Computed values

formula, functional, heat of formation [eV atom⁻¹], experimental value
orthorhombic perovskite barium plutonate, DFT-r2SCAN, -3.34, "formation enthalpy = -1661 kJ/mol (a second-law value, by Knudsen-cell mass spectrometry)"